{"compound": "Ti2CSn MAX phase", "space_group": "P63/mmc", "method": "LDA", "volume [Å³/atom]": 14.1}
{"compound": "B3 BeS", "system": "-0.5% uniaxial strain along [110]", "method": "LDA", "volume [Å³/atom]": 13.7}
{"compound": "ScLa₃As₄", "space_group": "Pm3̄m, #221", "method": "PBEsol", "volume [Å³/atom]": 26.7}
{"compound": "MoW", "space_group": "Cmmm, #65", "method": "PBEsol", "volume [Å³/atom]": 15.5}
{"compound": "Rb₂IF", "space_group": "P4/mmm, #123", "method": "LDA", "volume [Å³/atom]": 36.7}
{"compound": "Zn₂MgTe₃", "space_group": "P3m1, #156", "method": "PET-OMAD-S (machine-learned potential)", "volume [Å³/atom]": 29.7}
{"compound": "wurtzite ZnSe", "space_group": "P6₃mc, #186", "method": "LAK", "volume [Å³/atom]": 23.8, "experiment": "volume = 22.39 Å³/atom (diffraction)"}
{"compound": "Al₂HgTe₄", "space_group": "I4̄, #82", "method": "PBE", "volume [Å³/atom]": 33.7}